tetragonal MnFeCo3Pd3 [P4mm] ((001) plane strained biaxially by +0.8%) was studied in PBE, where its electronic density of states near the Fermi level (within about 0.2 eV) equals 0.926 states/eV per atom, its near-EF spin polarization equals -64.76 %, its maximum spin magnetic moment on a single atom equals 3.706 μ_B, its strain-induced change in total energy equals 0.445 meV per atom and its avg. in-plane stress (+ = tension) equals 0.849 GPa. 1T-TiSe2 [P-3m1] (-1% biaxial strain in the (0001) plane) was studied in vdW-DF-cx, where its electronic density of states near the Fermi level (within about 0.2 eV) equals 0.292 states/eV per atom, its average vF equals 3.913 10⁵ m/s, its strain-induced change in total energy equals 2.027 meV per atom and its avg. in-plane stress (+ = tension) equals -1.377 GPa. Within PBE, a sheet of InGaTe2 (remark: doubtful) is found to have an electron affinity χ of 4.16 eV. Within PBE, TbMo3Fe9 [Imm2] is found to have a V/N of 13.5 A^3/atom. trigonal Ga4TeSe3 [P3m1] (uniaxially strained by -2.4% along [11-20]) was studied in vdW-DF-cx, where its hole conductivity effective mass (directional harmonic mean) equals 0.249 m₀, its strain-induced change in total energy equals 3.856 meV per atom and its stress along the uniaxial loading direction (positive for tension) equals -2.030 GPa. Zn2TiMnO6 [P4/mmm] (on the lattice of Cd2TiMnO6) was studied in PBE, where its total magnetic moment per atom equals 0.31 μB per atom. GaAl3As3Sb [R3m] was studied in LDA, where its G_VRH equals 39.71 GPa, its aggregate Young's modulus Y (VRH) equals 99.70 GPa, its elastic stiffness constant C11 equals 127.5 GPa, its elastic stiffness constant C12 equals 40.70 GPa and its elastic stiffness constant C13 equals 34.18 GPa. orthorhombic MnFeCo2 [Cmm2] was studied in PBE, where its V/N equals 11.3 A^3/atom. Within PBE0@PBE, Si clathrate VIII (P = 1.5 GPa) is found to have a calculated smallest direct gap of 2.643 eV. Experiment gives Si (diamond, Fd-3m) at ambient pressure a smallest direct gap of 3.4 eV (approximate). Within PET-MAD-S 1.6 (machine-learned potential), 3C-SiC (P = 5 GPa) is found to have a V/N of 10.1 A^3/atom. As measured, SiC (F-43m) at ambient pressure has a volume of 10.35 Å³/atom (diffraction). rhombohedral GeTiO3 [R-3] was studied in PBE, where its ρ equals 3.570 g/cm^3, its mean NN distance equals 1.920 Å, its cell length a equals 5.043 Å, its lattice constant c equals 21.35 Å and its mean bond length between the Ge site and its 6 nearest neighbours equals 2.721 Å. Within non-SCC DFTB (tight binding), alpha-cristobalite SiO2 [P41212] (+2% biaxial strain in the (100) plane) is found to have a V/N of 14.1 A^3/atom. Experimentally, unstrained SiO2 (P41212) has a volume of 14.36 Å³/atom (301 K, diffraction). trigonal CSi5 [P3m1] was studied in PET-OMAD-S (machine-learned potential), where its compression modulus equals 104 GPa. orthorhombic Y2In2AlN5 [Imm2] (P = 9 GPa) was studied in revTPSS, where its calculated bandgap energy equals 1.62 eV. Within vdW-DF-cx, tetragonal MgSn3O4 [P4mm] is found to have a hole conductivity effective mass (directional harmonic mean) of 1.048 m₀. orthorhombic SnSi11 [C222] ((001) plane strained biaxially by -0.75%) was studied in PBEsol, where its electronic density of states near the Fermi level (within about 0.4 eV) equals 0.363 states/eV per atom and its avg. in-plane stress (+ = tension) equals -1.764 GPa.